LaCoGa5 (P4/mmm) by vdW-DF2 → volume 21.6 Å³ per atom
CaZn3SeTe3 (#160) by PBEsol → volume 29.5 Å³ per atom
ilmenite-type CaSnO3 by rigid-ion Morse (force field) → volume 13.4 Å³ per atom [expt.: volume = 13.29 Å³/atom (diffraction)]
Cd2SSe (#141), +1.5% (001) biaxial strain by CHGNet 0.3.0 (machine-learned potential) → volume 22.7 Å³ per atom
Zn-La-Ag compound ZnLaAg2 (#166) by SCAN+rVV10 → volume 22.1 Å³ per atom
GeSi2 (#74), -1% [010] uniaxial strain by LDA → volume 20.4 Å³ per atom
TaNbMoSi6 (P2) by BEEF-vdW → volume 14.3 Å³ per atom
magnesium mercury sulfide (Mg3HgS4) (#215) by r2SCAN → volume 23.4 Å³ per atom
ilmenite-type MgGeO3 (#148) by r²SCAN+D3(BJ) → volume 9.6 Å³ per atom [expt.: volume = 9.67 Å³/atom (diffraction)]
scheelite-type PbWO4 (#88), initial space group C2/c by PBEsol → volume 14.8 Å³ per atom [expt.: volume = 14.99 Å³/atom (290 K, diffraction)]
palladium ruthenium germanide (PdRuGe) (#194) by MS1 → volume 14.1 Å³ per atom
Rh-Ag-Sn compound Rh2AgSn (#225) by SCAN → volume 15.9 Å³ per atom